C9H4BrN3S2 (P21/c) by r2SCAN+D3(BJ) -> E_f 0.07 eV/atom
Ba₂MgBi₂ (#36), uniaxial [010] strain of -1.6% by r2SCAN -> hole effective mass mh* harmonically averaged over directions 0.267 mₑ, total energy per atom referenced to zero strain 1.208 meV atom⁻¹, σ (uniaxial, tension positive) -0.548 GPa
CsCl-type CuTi by PBEsol -> volume 14.1 Å3/atom [experiment: CuTi (P4/mmm): volume = 14.08 Å³/atom (diffraction)]
Ta₂Nb₂SiC₂ (#160), (0001) biaxial strain, ε = +1.2% by PBEsol (remark: doubtful) -> total energy per atom referenced to zero strain 3.562 meV atom⁻¹
Sn₂As₂Se (#166) by LDA (remark: doubtful: it includes the strain energy of another functional's geometry) -> E_f 0.02 eV/atom
La₂ScFeO₆ (#187) by HSEsol -> largest single-site spin moment (m_max) 4.156 μ_B
C₅H₉NO₃S (#1), 1.5 GPa by optB88-vdW -> volume 8.4 Å3/atom [experiment: C5H9NO3S (P1) at ambient pressure: volume = 9.70 Å³/atom (298 K, diffraction)]
RuIrNi₄Al₂C (#123), uniaxial [110] strain of +1.2% by PBEsol+DMFT -> largest screened d-shell local moment in the paramagnetic phase 0.151 μ_B, highest instantaneous on-site magnetic moment of the d electrons 1.489 μ_B, effective mass enhancement 1.309
C₂₂H₂₄S₂ (#2), 3 GPa by LDA -> calculated min. direct gap 2.525 eV
silicon diselenide (#164), (0001) biaxial strain, ε = +2.25% by HSE06+D3 -> strain perpendicular to the (0001) plane -1.025 %
SrCo₂Ga₂ (#70) by PBEsol -> lowest zone-centre optic mode frequency (negative when imaginary) 61.92 cm-1
Ti6Ga2O (Fm-3m) by PBEsol (remark: without LO-TO splitting) -> highest Γ-point phonon frequency 517 cm-1
NaCdAsO4 (I-4) by r2SCAN -> volume 16.5 Å3/atom [experiment: NaCdAsO4 (Pnma): volume = 13.66 Å³/atom (293 K, diffraction)]
Pb₃Cd₃SSe₅ (#156) by HSE12s -> calculated min. direct gap 1.973 eV
Sc₃ZrNi₂ (#123) by MACE-MPA-0 (machine-learned potential) -> E_f -0.32 eV/atom
GaAlO₃ (#62) by r2SCAN -> ρ 5.452 g/cm³, average nearest-neighbor distance ⟨dNN⟩ 1.889 Å, cell parameter a 4.958 Å, lattice parameter b 7.327 Å, cell length c 4.852 Å, mean distance between the gallium site and the 8 closest atoms 2.229 Å